Simulation summary

SevenNet-l3i5 (machine-learned potential) predicts that BrCs2KO (#123) has a cell volume per atom of 37 Å³/atom. SevenNet-0 (machine-learned potential) predicts that intermetallic Pt5Au (#123) ((001)-plane biaxial strain: -2.4%) has a lowest optical phonon frequency at Γ (imaginary shown as negative) of 34.04 cm-1. DFT-r2SCAN predicts that ordered SnS0.5Se0.5 (#141) (lattice fixed to that of Pb2SSe) (remark: without LO-TO splitting) has a maximum zone-center phonon frequency (no LO-TO splitting) of 143 cm-1. PET-OMAD-S (machine-learned potential) gives ordered SnS0.8Te0.2 (#12) a ΔH_f of -0.4 eV atom⁻¹. DFT-PBEsol predicts that the cesium barium bismuth antimonide Cs2Ba2BiSb (#115) (remark: without LO-TO splitting) has a maximum zone-center phonon frequency (no LO-TO splitting) of 101 cm-1. LAK gives Heusler NbCo2Al (Fm-3m) a density of states N(E) averaged over approximately E_F ± 0.2 eV of 0.205 states/eV per atom, an average band velocity magnitude at E_F of 4.483 10⁵ m/s, a near-E_F spin polarization of 96.29 % and a largest atomic spin magnetic moment of 1.368 Bohr magnetons. In the lab, it shows an ordered moment of 0.67 μB (for Co). DFT-HSE06 gives the indium aluminum phosphide In5AlP6 (#25) a computed E_g (direct) of 1.701 eV. PET-OMat-S (machine-learned potential) predicts that intermetallic Zr2MnVPt4 (#65) has a lowest optical phonon frequency at Γ (imaginary shown as negative) of 81.50 cm-1.